SrLaMnSbO6 (P21) | r2SCAN | calculated band-gap energy 1.70 eV
BaSO4 (Pnma) | HSE06 | calculated E_g^dir 8.17 eV
AlGeP (P3m1) | r2SCAN | bulk elastic modulus 83 GPa
CuTi2O5 (C2/c) | r2SCAN+U | bulk elastic modulus 174 GPa
GaAl2As3 (Cc) | r2SCAN | D_calc 4.22 g cm⁻³ | energy relative to competing phases 3 meV per atom | E_coh 3.67 eV atom⁻¹
SrAl2Ge2O8 (P-3) | r2SCAN | bulk elastic modulus 91 GPa
gamma-magnesium orthogermanate(210) | r2SCAN | γ_surf 1.92 J/m^2
CoNiAs4 (P2/m) | r2SCAN | bulk elastic modulus 133 GPa
Na3CoF6 (P21/c) | r2SCAN+rVV10 | D_calc 3.54 g cm⁻³ | energy relative to competing phases -43 meV per atom | E_coh 4.11 eV atom⁻¹
Ba2CaB6O12(10-11) (R-3) | r2SCAN | γ_surf 0.53 J/m^2
Li2BeI4 (I-4) | HSE06 | calculated E_g^dir 4.94 eV | calculated band gap with SOC 4.58 eV
ScHf4TaGe4(121) (P4/m) | r2SCAN | γ_surf 1.75 J/m^2
NaRhTe2 (P-3m1) | r2SCAN | calculated E_g^dir 0.77 eV
Hf3Ni4As4 (Immm) | r2SCAN | ΔH_f -0.72 eV atom⁻¹
BaYF5 (C2/c) | HSE06 | calculated band-gap energy 9.58 eV
AgZn2BO4 (I-42m) | r2SCAN | ΔH_f -1.63 eV atom⁻¹
Mg3MnTe4(102) (I-42m) | r2SCAN | γ_surf 0.39 J/m^2
Sn5Se6 (C2/m) | r2SCAN+rVV10 | bulk elastic modulus 42 GPa
Ta2Mo3 (I4/mmm) | r2SCAN | V/N 16.4 Å^3/atom
CaNbO4(001) (P-1) | r2SCAN | γ_surf 0.95 J/m^2
zinc-blende gallium(III) nitride (F-43m) | r2SCAN+rVV10 | magnetization M 0.00 Bohr magnetons per atom
Heusler Co2TiGe(211) | r2SCAN | γ_surf 2.48 J/m^2
ErScO3 (Pnma) | HSE06 (remark: 4f moments left out) | magnetization M 0.00 Bohr magnetons per atom
lithium rhodanide (Pnma) | r2SCAN+rVV10 | V/N 14.6 Å^3/atom
Bi3FeO6 (Cmc21) | r2SCAN+U | ΔH_f -1.39 eV atom⁻¹
cementite-type tricobalt carbide | r2SCAN (remark: not an altermagnet) | degree of spin polarisation of a current flowing in the best direction 0.00 % | maximum altermagnetic spin splitting 0.00 eV | mean altermagnetic band splitting 0.000 eV
rock-salt tin(II) sulfide | r2SCAN | shear modulus of elasticity 33.4 GPa | Young modulus 84 GPa; vs experiment: SnS (Pnma): shear modulus 23.1 GPa (at room temperature, from the speeds of sound, on a sintered polycrystal), Young's modulus 39.6 GPa (ultrasonic pulse echo)
HfP2 (Pnma) | r2SCAN | V/N 16.4 Å^3/atom
CaTh3N4 (Cmmm) | r2SCAN+rVV10 | V/N 16.8 Å^3/atom
silicon monoselenide (Pnma) | r2SCAN+rVV10 | bulk elastic modulus 22 GPa
K2BaF4(100) (I4_1/amd) | r2SCAN | ionisation energy 6.18 eV
CaFe2O4-type strontium indate(101) | r2SCAN | γ_surf 1.37 J/m^2